DFT results

Within LDA, polar orthorhombic (Pca21) ZrO2 with Ce on 12.5% of the cation sites ((111) film at 0% biaxial strain, one quasi-random Zr28Ce4O64 cell) (remark: not checked against measurements) is found to have an a-axis lattice constant of 5.239 angstrom, a b of 5.073 angstrom and a cell parameter c of 5.097 angstrom. Heusler ScNi$_2$In was studied in PBEsol, where its cell parameter a equals 6.1838 angstrom. Within r2SCAN+rVV10, calcium and hafnium co-doped AlN, hexagonal BN-like polymorph with planarity enforced, 8.33% and 8.33% of cation sites respectively (stress-free, Al$_{40}$Ca$_4$Hf$_4$N$_{48}$ SQS supercell, one configuration) (remark: not checked against measurements) is found to have an a-axis lattice constant of 3.379 angstrom and a cell parameter c of 4.289 angstrom. Within r2SCAN, HfO$_2$:Zr (Pca2₁, Zr on 75% of cation sites) (stress-free, Zr$_{24}$Hf$_8$O$_{64}$ SQS supercell, one configuration) is found to have an a-axis lattice constant of 5.277 angstrom, a b of 5.061 angstrom and a cell parameter c of 5.088 angstrom. Within RPBE, MgAg$_2$Cd (Fm-3m, cubic) is found to have a cell parameter a of 6.810 angstrom. Experiment gives it a = 6.639 Å (diffraction). anatase (TiO$_2$)_8 containing 1 substitutional Si at Ti positions ((101) film at +2% biaxial strain, space group Cm, the ideal anatase cell's axes) was studied in LDA (remark: not checked against measurements), where its a-axis lattice constant equals 3.659 angstrom, its lattice constant b equals 3.775 angstrom, its unit-cell edge length c equals 9.535 angstrom, its cell volume divided by the number of formula units equals 32.91 Å³ and its largest cell-angle deviation Δθ$_{max}$ from 90° equals 1.6 degrees. Within r2SCAN, SrPdGa3 (Cmcm) (axes c < a < b) is found to have a cell parameter a of 6.431 angstrom, a lattice constant b of 10.450 angstrom and a cell parameter along the c axis of 5.989 angstrom. Within LDA, cubic zinc-blende AlN with 50% of the cations substituted by Lu (stress-free, Al$_{24}$Lu$_{24}$N$_{48}$ SQS supercell, one configuration) (remark: not checked against measurements) is found to have an a-axis lattice constant of 4.682 angstrom. Within LDA, wurtzite-type AlN with beryllium substituted on 8.33% and tin on 8.33% of the cation sites (stress-free, Al$_{40}$Be$_4$Sn$_4$N$_{48}$ SQS supercell, one configuration) (remark: not checked against measurements) is found to have an a-axis lattice constant of 3.101 angstrom and a cell parameter c of 4.960 angstrom. Within r2SCAN, CaF2-type nickel disilicide is found to have a cell parameter a of 5.386 angstrom. In experiments on it, a = 5.407 Å (bulk). Within r2SCAN+rVV10, Pca2_1 HfO$_2$:(La,Sc) with 3.12% La and 3.12% Sc on the cation sublattice and 1.56% charge-compensating V_O on the O sublattice (stress-free, Hf$_{30}$LaScO$_{63}$ SQS supercell, one configuration) (remark: not checked against measurements) is found to have an a-axis lattice constant of 5.241 angstrom, a b of 5.024 angstrom and a cell parameter c of 5.067 angstrom. orthorhombic Pca2₁ ZrO$_2$ ((001) film, ε$_{xx}$ = ε$_{yy}$ = 0%) was studied in r2SCAN (remark: not checked against measurements), where its a-axis lattice constant equals 5.286 angstrom, its b equals 5.072 angstrom and its cell parameter c equals 5.097 angstrom. Pd$_2$Zn (Pnma, orthorhombic) (cell setting with b < a < c) was studied in r2SCAN, where its cell parameter a equals 5.348 angstrom, its lattice constant b equals 4.149 angstrom and its cell parameter along the c axis equals 7.749 angstrom. As measured, it has a = 5.35, b = 4.14, c = 7.65 Å (on the paper's own axes). a SrTiO$_3$–BaZrO$_3$ perovskite superlattice with (001) orientation (2 and 2 cation planes in turn, stress-free, space group Pc, pseudocubic axes a ≤ b) was studied in r2SCAN+rVV10 (remark: not checked against measurements), where its a-axis lattice constant equals 4.089 angstrom, its lattice constant b equals 4.089 angstrom, its unit-cell edge length c equals 4.023 angstrom, its cell volume divided by the number of formula units equals 67.25 Å³, its average bond angle at the anions bridging octahedra equals 167.3 degrees and its largest cell-angle deviation Δθ$_{max}$ from 90° equals 0.3 degrees. Sc-doped layered hexagonal AlN (8.33% of cation sites, layers held flat) (pinned to the wurtzite polymorph's (0001) surface mesh, biaxial in-plane strain of +1%, cation disorder from a single Al$_{44}$Sc$_4$N$_{48}$ SQS) was studied in r2SCAN (remark: not checked against measurements), where its a-axis lattice constant equals 3.177 angstrom and its cell parameter c equals 4.379 angstrom. perovskite (SrTiO$_3$)_4 containing 1 substitutional Zr at Ti positions (epitaxial (001) film, -3% in-plane biaxial strain, P4 symmetry, axes a$_{pc}$ ≤ b$_{pc}$) was studied in LDA (remark: not checked against measurements; for one orientation of the dopants), where its a-axis lattice constant equals 3.791 angstrom, its lattice constant b equals 3.791 angstrom, its unit-cell edge length c equals 4.039 angstrom, its cell volume divided by the number of formula units equals 58.04 Å³ and its average bond angle at the anions bridging octahedra equals 165.2 degrees. TiO$_2$ (anatase, 8 f.u.) with Ga on 2 of the Ti sites and Cl on 2 of the O sites (minimum-energy configuration among those examined, symmetry P21, at zero applied stress, ideal anatase axes ordered a ≤ b) was studied in r2SCAN+rVV10 (remark: not checked against measurements; the anatase cell is probably only metastable), where its a-axis lattice constant equals 3.810 angstrom, its lattice constant b equals 3.810 angstrom, its unit-cell edge length c equals 10.504 angstrom, its cell volume divided by the number of formula units equals 37.99 Å³ and its largest cell-angle deviation Δθ$_{max}$ from 90° equals 3.3 degrees. wurtzite-type GaN with gadolinium substituted on 4.17% of the cation sites (stress-free, Ga$_{46}$Gd$_2$N$_{48}$ SQS supercell, one configuration) was studied in r2SCAN (remark: not checked against measurements), where its a-axis lattice constant equals 3.211 angstrom and its cell parameter c equals 5.214 angstrom. the RP-type layered perovskite Ca$_3$Ti$_2$O$_7$ ((001) film at +2% biaxial strain, space group Cmc21, the ideal Ruddlesden-Popper cell's axes a ≤ b) was studied in LDA (remark: not checked against measurements), where its a-axis lattice constant equals 3.862 angstrom, its lattice constant b equals 3.862 angstrom, its unit-cell edge length c equals 18.722 angstrom, its cell volume divided by the number of formula units equals 139.64 Å³ and its average bond angle at the anions bridging octahedra equals 155.5 degrees. V3PN (Cmcm) was studied in PBEsol, where its cell parameter a equals 3.0738 angstrom, its lattice constant b equals 9.5984 angstrom and its cell parameter along the c axis equals 7.3176 angstrom. TiO$_2$ (anatase, 8 f.u.) with Ta on 1 of the Ti sites and N on 1 of the O sites (lowest in energy of the configurations sampled, Cm structure relaxed to zero stress, undistorted anatase axes a ≤ b) was studied in LDA (remark: not checked against measurements), where its a-axis lattice constant equals 3.747 angstrom, its lattice constant b equals 3.783 angstrom, its unit-cell edge length c equals 9.546 angstrom and its cell volume divided by the number of formula units equals 33.84 Å³. Within LDA, wurtzite-type GaN with magnesium substituted on 16.7% and silicon on 16.7% of the cation sites ((0001) growth plane, 0% biaxial strain, disorder represented by a single quasi-random Ga$_{32}$Mg$_8$Si$_8$N$_{48}$ supercell) (remark: not checked against measurements) is found to have an a-axis lattice constant of 3.143 angstrom and a cell parameter c of 5.093 angstrom. Within r2SCAN, wurtzite-type ZnO with lithium substituted on 16.7% and aluminum on 16.7% of the cation sites (stress-free, Zn$_{32}$Li$_8$Al$_8$O$_{48}$ SQS supercell, one configuration) (remark: not checked against measurements) is found to have an a-axis lattice constant of 3.194 angstrom and a cell parameter c of 5.101 angstrom. wurtzite-type GaN with scandium substituted on 25% of the cation sites (stress-free, Ga$_{36}$Sc$_{12}$N$_{48}$ SQS supercell, one configuration) was studied in HSE06, where its a-axis lattice constant equals 3.273 angstrom and its cell parameter c equals 5.200 angstrom. TiO$_2$ (anatase, 8 f.u.) with W on 1 of the Ti sites and N on 2 of the O sites (lowest in energy of the configurations sampled, Cm structure relaxed to zero stress, undistorted anatase axes a ≤ b) was studied in LDA (remark: not checked against measurements), where its a-axis lattice constant equals 3.729 angstrom, its lattice constant b equals 3.825 angstrom, its unit-cell edge length c equals 9.431 angstrom, its cell volume divided by the number of formula units equals 33.63 Å³ and its largest cell-angle deviation Δθ$_{max}$ from 90° equals 0.8 degrees. the 180° polarization domain wall on (10-10) in wurtzite-structure Al$_{0.796}$La$_{0.204}$N (zigzag IDB*, single disorder realization, 216 sites) was studied in r2SCAN+rVV10, where its unit-cell edge a of a single domain equals 3.280 angstrom and its monodomain lattice parameter c equals 5.228 angstrom. polar orthorhombic (Pca21) Hf0.75Zr0.25O2 with La on 12.5% of the cation sites and compensating vacancies on 3.12% of the O sites (stress-free, one quasi-random Hf21Zr7La4O62 cell) was studied in HSE06 (remark: not checked against measurements; the polar phase is strongly distorted), where its a-axis lattice constant equals 5.298 angstrom, its b equals 5.115 angstrom and its cell parameter c equals 5.158 angstrom. Within HSE06, wurtzite-type Al$_{0.75}$Sc$_{0.25}$N with calcium substituted on 8.33% and hafnium on 8.33% of the cation sites (stress-free, Al$_{28}$Sc$_{12}$Hf$_4$Ca$_4$N$_{48}$ SQS supercell, one configuration) (remark: not checked against measurements) is found to have an a-axis lattice constant of 3.335 angstrom and a cell parameter c of 5.022 angstrom. Within r2SCAN, Ta2C (P-3m1) is found to have a cell parameter a of 3.113 angstrom and a cell parameter along the c axis of 4.946 angstrom. Within r2SCAN, cubic zinc-blende AlN with 8.33% of the cations substituted by Ga (stress-free, Al$_{44}$Ga$_4$N$_{48}$ SQS supercell, one configuration) is found to have an a-axis lattice constant of 4.381 angstrom. Within PBEsol, layered hexagonal (held flat) GaN with Er on 41.7% of the cation sites (stress-free, one quasi-random Ga28Er20N48 cell) (remark: not checked against measurements) is found to have an a-axis lattice constant of 3.606 angstrom and a cell parameter c of 4.728 angstrom. polar orthorhombic (Pca21) Hf0.5Zr0.5O2 with Be on 3.12% of the cation sites and compensating vacancies on 1.56% of the O sites ((001) film at 0% biaxial strain, one quasi-random Zr16Hf15BeO63 cell) was studied in PBEsol (remark: not checked against measurements), where its a-axis lattice constant equals 5.237 angstrom, its b equals 5.033 angstrom and its cell parameter c equals 5.073 angstrom.